Computed values

According to HSE06 hybrid DFT, IrO₆ScSr (space group P312, trigonal) has a maximum absolute local magnetic moment on Ir (atomic-sphere integration) of 0.81 Bohr magnetons and a maximum absolute local magnetic moment on O (atomic-sphere integration) of 0.25 Bohr magnetons.

At the HSE06 hybrid DFT level, Bi₂O₆RhZn (space group R3, rhombohedral) shows a maximum absolute local magnetic moment on Rh (atomic-sphere integration) of 0.53 Bohr magnetons.

According to HSE06 hybrid DFT, F₄K₂Li (space group C2/m, monoclinic) has a maximum absolute local magnetic moment on F (atomic-sphere integration) of 0.41 Bohr magnetons.

At the HSE06 hybrid DFT level, BiCr₂O₈Ti (space group Cmmm, orthorhombic) shows a maximum absolute local magnetic moment on Cr (atomic-sphere integration) of 2.34 Bohr magnetons and a maximum absolute local magnetic moment on O (atomic-sphere integration) of 0.35 Bohr magnetons.

According to HSE06 hybrid DFT, Br₆CrMn (space group C2/m, monoclinic) has a maximum absolute local magnetic moment on Mn (atomic-sphere integration) of 4.17 Bohr magnetons and a maximum absolute local magnetic moment on Cr (atomic-sphere integration) of 3.02 Bohr magnetons.

As measured, Ba2NiOsO6 (Fm-3m) has an ordered moment of 2.13 μB (for Ni, 5 K, neutron powder diffraction in 45 kOe) and an ordered moment of 0.97 μB (for Os, 5 K, neutron powder diffraction in 45 kOe). At the HSE06 hybrid DFT level, Ba2NiOsO6 (space group Fm-3m) shows a maximum absolute local magnetic moment on Ni (atomic-sphere integration) of 1.79 Bohr magnetons, a maximum absolute local magnetic moment on Os (atomic-sphere integration) of 1.08 Bohr magnetons and a maximum absolute local magnetic moment on O (atomic-sphere integration) of 0.13 Bohr magnetons.

At the HSE06 hybrid DFT level, Cu₅O₁₂P₂ (space group P2₁/c, monoclinic) shows a maximum absolute local magnetic moment on Cu (atomic-sphere integration) of 0.75 Bohr magnetons and a maximum absolute local magnetic moment on O (atomic-sphere integration) of 0.22 Bohr magnetons.

According to HSE06 hybrid DFT, CCoO₅ (space group P1, triclinic) has a maximum absolute local magnetic moment on Co (atomic-sphere integration) of 2.56 Bohr magnetons and a maximum absolute local magnetic moment on O (atomic-sphere integration) of 0.60 Bohr magnetons.

At the HSE06 hybrid DFT level, I₄NiPd (space group C2/m, monoclinic) shows a maximum absolute local magnetic moment on Ni (atomic-sphere integration) of 1.55 Bohr magnetons and a maximum absolute local magnetic moment on I (atomic-sphere integration) of 0.10 Bohr magnetons.

According to HSE06 hybrid DFT, F₁₂Hg₃KRb₂ (space group P1̄, triclinic) has a maximum absolute local magnetic moment on Hg (atomic-sphere integration) of 0.36 Bohr magnetons and a maximum absolute local magnetic moment on F (atomic-sphere integration) of 0.18 Bohr magnetons.

According to HSE06 hybrid DFT, Br₅ITl₂V (space group Imm2, orthorhombic) has a maximum absolute local magnetic moment on V (atomic-sphere integration) of 1.05 Bohr magnetons.

At the HSE06 hybrid DFT level, Li3CuFe3O8 (space group R-3m) shows a maximum absolute local magnetic moment on Fe (atomic-sphere integration) of 4.16 Bohr magnetons, a maximum absolute local magnetic moment on Cu (atomic-sphere integration) of 0.47 Bohr magnetons and a maximum absolute local magnetic moment on O (atomic-sphere integration) of 0.37 Bohr magnetons.

At the HSE06 hybrid DFT level, CeClH₂O₂ (space group P2₁/m, monoclinic) shows a maximum absolute local magnetic moment on Ce (atomic-sphere integration) of 0.95 Bohr magnetons.

At the HSE06 hybrid DFT level, Ag₂CoF₇Ni (space group Imma, orthorhombic) shows a maximum absolute local magnetic moment on Co (atomic-sphere integration) of 3.19 Bohr magnetons and a maximum absolute local magnetic moment on Ni (atomic-sphere integration) of 1.74 Bohr magnetons.

At the HSE06 hybrid DFT level, Ba₂Cr₇O₁₄ (space group R3̄m, rhombohedral) shows a maximum absolute local magnetic moment on Cr (atomic-sphere integration) of 2.64 Bohr magnetons.

According to HSE06 hybrid DFT, KSrMnBr6 (space group P-31c) has a maximum absolute local magnetic moment on Mn (atomic-sphere integration) of 4.17 Bohr magnetons and a maximum absolute local magnetic moment on Br (atomic-sphere integration) of 0.13 Bohr magnetons.